n = 2 Ruddlesden–Popper Ti2Sr3O7, biaxially strained by +0.8% in the (001) plane / MACE-MPA-0 (machine-learned potential) / volume 13.4 Å3/atom [measured: unstrained Ti2Sr3O7 (I4/mmm): volume 12.92 Å³/atom (diffraction)]
Ni2GaAl (Fm-3m) / DFT (PBEsol) / volume 11.8 Å3/atom
Zn2K2RbCsO4 (Amm2) / DFT (r2SCAN) / volume 22.7 Å3/atom
Ag2HgSnS3Se (Cm) / PET-OMAD-S+D3(BJ) (machine-learned potential) / volume 23.8 Å3/atom
MgPb2Sn2Se5 (magnesium lead tin selenide) (R3m) / DFT (r2SCAN) / volume 26.9 Å3/atom
InGaAlAs3 (C2221) / mBEEF / volume 24.7 Å3/atom
YSc2AlN4 (yttrium scandium aluminum nitride) (Cmmm), biaxially strained by +3.6% in the (010) plane / rSCAN / volume 11.9 Å3/atom
Zn2C (zinc carbide) (P-3m1) / r2SCAN-L / volume 12.9 Å3/atom
V4Ta2ZrHfGe4 (I4mm) / DFT (PBEsol) / volume 15.5 Å3/atom
AgNa2AsTe4 (I-4) / DFT (r2SCAN) / volume 33.0 Å3/atom
NaAgPtH6 (P312) / hybrid DFT (HSE06) / volume 11.7 Å3/atom
GeNb2GaSb2 (P-4m2) / DFT (PBEsol) / volume 18.7 Å3/atom